First-principles data

AuSn (P21/m, monoclinic)
functional: PET-OMat-S (machine-learned potential)
remark: without LO-TO splitting
highest-frequency Γ mode without LO–TO splitting: 132 cm-1

Ba2HgBiSb (P21/m, monoclinic)
functional: BLYP
volume per atom: 42 Å^3/atom

LuScAs2O8 (I-4, tetragonal)
functional: mBEEF
direction-averaged hole mass m_h (harmonic mean): 1.824 m_0
formation energy referenced to the I41/a phases of LuAsO4 and ScAsO4: 4.257 meV atom⁻¹

Ca2HfZrGe2O10 (P-1, triclinic)
functional: LAK
remark: doubtful: it includes the strain energy of another functional's geometry
formation energy referenced to the C2/c phases of CaHfGeO5 and CaZrGeO5: -1.776 meV atom⁻¹

zinc-blende BeSe (F-43m)
functional: PET-OMAD-S (machine-learned potential)
VRH Poisson's ratio: 0.223
longitudinal wave speed c_L in a polycrystal: 5.771 km/s
polycrystalline shear wave velocity: 3.444 km/s
θ_D^el: 442.4 K

GeBiSe3 (R-3, rhombohedral)
functional: MACE-MPA-0+D3(BJ) (machine-learned potential)
volume per atom: 27 Å^3/atom

ScBi3As4O16 (P2, monoclinic)
functional: HISS
formation energy referenced to the Pbcn phases of BiAsO4 and ScAsO4: 15.80 meV atom⁻¹

Ru3PtAl4 (Pmmm)
functional: r²SCAN+rVV10
remark: doubtful: it includes the strain energy of another functional's geometry
E_form: -0.9 eV/atom

Mg2HgZn2Se5 (I-4m2), at 1.5 GPa
functional: HISS+SOC
calculated band-gap energy: 2.2 eV

SrBiBS4 (C2/m), +1.2% biaxial strain in the (100) plane
functional: DD-r²SCANH
calculated lowest direct bandgap: 3.137 eV

Ca2Cu2PAs (P-6m2, hexagonal)
functional: PET-OMAD-S (machine-learned potential)
volume per atom: 19 Å^3/atom

Al2B3N5 (I-4m2), at 2.5 GPa
functional: HSE06 hybrid DFT
volume change: -0.802 %

Sc5Y3N8 (R-3m)
functional: PET-MAD-S 1.6 (machine-learned potential)
E_form: -2.1 eV/atom

BeInAlTe2Se2 (C2, monoclinic)
functional: GGA-PBEsol
polycrystalline shear wave velocity: 2.115 km/s
θ_D^el: 234.1 K
direction-averaged hole mass m_h (harmonic mean): 0.301 m_0

MoPdGeSi (Pmn21, orthorhombic)
functional: r2SCAN meta-GGA
electronic DOS in a window of about ±0.2 eV centered on the Fermi energy: 0.671 states/eV per atom

orthorhombic SnS (Pnma, orthorhombic), +3% biaxial strain in the (100) plane, other dimensions held
functional: HSE06 hybrid DFT
remark: doubtful: the result may owe much to the strain of another method's geometry
calculated lowest direct bandgap: 1.962 eV
measured: unstrained SnS (orthorhombic, Pnma): smallest direct gap 1.3 eV

MgB2GeO6 (R-3, rhombohedral), +3% biaxial strain in the (11-20) plane
functional: HSE06 hybrid DFT
calculated lowest direct bandgap: 6.249 eV

Sc2ZrN3 (Immm, orthorhombic), -1.5% uniaxial strain along [010]
functional: r2SCAN meta-GGA
d_max from N to its first coordination shell: 2.281 Å
mean transverse normal strain: 0.298 %

HfCo2Cu (P4/mmm, tetragonal)
functional: optPBE-vdW
remark: without LO-TO splitting
highest-frequency Γ mode without LO–TO splitting: 236 cm-1

VW2NbSi4 (Pmm2)
functional: r2SCAN meta-GGA
electronic DOS in a window of about ±0.2 eV centered on the Fermi energy: 0.494 states/eV per atom

NbAg3 (P4/nmm, tetragonal)
functional: r2SCAN meta-GGA
remark: doubtful: two programs disagree under PBEsol
lattice parameter c: 12.12 Å
Ag-site bond length averaged over the 10 nearest neighbours: 2.889 Å

kesterite Cu2ZnGeTe4, -1% uniaxial strain along [100]
functional: HISS+SOC
calculated band-gap energy: 0.8 eV

TiCoAgCu (P4mm, tetragonal), at 4 GPa
functional: GGA-PBEsol
in-plane ρλ product: 9.517 10⁻¹⁶ Ω m²
ρ_0 × λ (∥ c): 20.75 10⁻¹⁶ Ω m²

NaCl-type SrO, at 12 GPa
functional: GW (G₀W₀@LDA)
calculated band-gap energy: 5.3 eV
measured: SrO (Fm-3m) at ambient pressure: band gap 5.8 eV

LaAgSeTe (R-3m)
functional: r2SCAN meta-GGA
direction-averaged hole mass m_h (harmonic mean): 0.765 m_0

CaCu5-type SrPt5, +2.4% biaxial strain in the (10-10) plane
functional: r2SCAN meta-GGA
electronic DOS in a window of about ±0.2 eV centered on the Fermi energy: 0.603 states/eV per atom
strain energy E_s: 19.67 meV atom⁻¹
average in-plane stress (tensile positive): 6.859 GPa

NaLiAg2Sr2S4 (Cm, monoclinic)
functional: BEEF-vdW
E_form: -1.3 eV/atom

ScZrSi2As2 (P4mm)
functional: HISS
remark: without LO-TO splitting
highest-frequency Γ mode without LO–TO splitting: 294 cm-1

Hf3ScTi4Sb4 (I4mm, tetragonal)
functional: HSE06 hybrid DFT
E_form: -0.7 eV/atom

Zn2VN3 (Cmc21, orthorhombic)
functional: r2SCAN meta-GGA
remark: without LO-TO splitting
highest-frequency Γ mode without LO–TO splitting: 835 cm-1

BaS3 (Aea2, orthorhombic), -1.2% uniaxial strain along [010]
functional: GGA-PBEsol
calculated band-gap energy: 1.0 eV
measured: BaS3 (P-421m): band gap 2.51 eV (nanostructure, diffuse reflectance)

ZnCdCl4 (P2221, orthorhombic)
functional: r2SCAN meta-GGA
average electron effective mass: 0.49 m_0